1. InRe4C14O14I3 (C2/c): HSE06 calculated E_g (direct) 2.60 eV, calculated energy gap including spin-orbit interaction 2.48 eV
2. CuIn3Se5 (P1): HSE06 calculated E_g (direct) 1.18 eV, calculated energy gap including spin-orbit interaction 1.12 eV; vs expt.: CuIn3Se5 (phase not stated): band gap = 1.23 eV
3. moganite (silicon(IV) oxide): HSE06 calculated E_g (direct) 8.03 eV; vs expt.: SiO2 (P42/mnm): optical gap = 8.75 eV (single crystal, 290 K, optical absorption threshold)
4. monoclinic Sn₃Rb₂Br₈ (C2/m, No. 12): HSE06 calculated E_g (direct) 3.38 eV
5. monoclinic CdAg₂SiTe₂Se₂ (C2, No. 5): HSE06 calculated E_g (direct) 1.33 eV
6. monoclinic HgCu₂GeSeS₃ (Cm, No. 8): HSE06 calculated E_g (direct) 1.02 eV, theoretical density 5.70 g/cm3, ΔE vs. competing phases 12 meV/atom
7. monoclinic CdAg₂GeSeS₃ (Cm, No. 8): HSE06 calculated E_g (direct) 1.40 eV, calculated energy gap including spin-orbit interaction 1.39 eV
8. 2H-tungsten(IV) sulfide (P6₃/mmc, No. 194): HSE06 calculated E_g (direct) 2.24 eV; vs expt.: smallest direct gap = 1.97 eV (spectroscopic ellipsometry)
9. Na5Gd4Si4O16F (I-4): HSE06 calculated E_g (direct) 6.55 eV
10. SrBeSbH (P3m1): HSE06 calculated E_g (direct) 2.76 eV
11. cubic RuTeSe (P2₁3, No. 198): HSEsol calculated E_g (direct) 1.41 eV, theoretical density 8.91 g/cm3, ΔE vs. competing phases 14 meV/atom
12. rhombohedral double perovskite lanthanum nickel manganese oxide: HSE06 calculated E_g (direct) 3.58 eV, theoretical density 7.02 g/cm3, ΔE vs. competing phases -52 meV/atom